The (110) surface of Rh2TaIn [I4/mmm] was studied in DFT (r2SCAN), where its γ_surf equals 2.1 J/m2.
trigonal silicon carbide [P3] was studied in DFT (r2SCAN), where its atomic volume equals 10 Å3/atom. In the lab, SiC (R3m) shows a volume of 10.35 Å³/atom (diffraction).
Within HSEsol, orthorhombic Cs7Pt4AuBr8Cl16 [Cmm2] is found to have a mass density of 4.54 g/cm3 and an energy relative to competing phases of 37 meV/atom.
Within DFT (r2SCAN), tetragonal Nb4VTe4 [I4/m] is found to have an atomic volume of 23 Å3/atom.
Cs2UO4 [I4/mmm] was studied in DFT (r2SCAN), where its magnetic moment per atom equals 0.0 μB per atom.
orthorhombic CsCuTe [Cmcm] was studied in DFT (r2SCAN), where its theoretical energy gap equals 2.1 eV.
rhombohedral Co3InSnS2 [R-3m] was studied in DFT (r2SCAN), where its atomic volume equals 15 Å3/atom.
Within DFT (r2SCAN), trigonal Li2Y2Zr5N8 [P-3m1] is found to have a modulus of rigidity of 128 GPa and a Young's modulus of 315 GPa.
Within DFT (r2SCAN), a neutral Se vacancy in SrMo4Re2Se8 [P-1] (Se-rich) is found to have a formation energy of 2.5 eV.
triclinic sodium dichromate [P-1] was studied in DFT (r2SCAN), where its E_f equals -2.0 eV/atom. Measurements on it find a formation enthalpy of -1978.6 kJ/mol (298 K).
tetragonal La2Ru [I4/mmm] was studied in r2SCAN+rVV10, where its atomic volume equals 29 Å3/atom.
Within HSE06+D3, trigonal zinc hydroxyfluoride [P-3m1] is found to have a theoretical lowest direct bandgap of 5.20 eV, a mass density of 4.42 g/cm3 and an energy relative to competing phases of 107 meV/atom.
Within DFT (r2SCAN), the (20-21) surface of Hf2In [P63/mmc] is found to have a γ_surf of 1.6 J/m2.
orthorhombic barium metaniobate [Pbam] was studied in DFT (r2SCAN), where its self-trapped hole level depth equals 1.59 eV and its self-trapping energy of the hole polaron equals 0.46 eV.
Within B3LYP, monoclinic TlNi15AlSi7O32 [Cm] is found to have an atomic volume of 10 Å3/atom.
Within r2SCAN+D4, AgTe [Pmmn] is found to have an atomic volume of 26 Å3/atom. In experiments on AgTe (Pnma), the volume is 25.74 Å³/atom (diffraction).